Q: What does DFT-HSE06 give for macedonite (PTO) (+2.4% [110] uniaxial strain)?
A: The theoretical E$_{g}$ is 2.84 eV.

Task: estimate the DFT (LDA) result for CdI2-type hafnium diselenide (remark: doubtful: the gap is so narrow that the bands may be crossed or inverted).
Answer: theoretical E$_{g}$ 0.03 eV
Measurements on it find a band gap of 1.13 eV (1T octahedral layered).

Task: estimate the GW (G₀W₀@LDA) result for W2SeTe3 [P3m1] (-0.8% biaxial strain in the (0001) plane).
Answer: theoretical E$_{g}$ 0.96 eV

Q: What does DFT-HSE06 give for InScO$_{3}$ [R3c]?
A: The theoretical E$_{g}$ is 4.17 eV.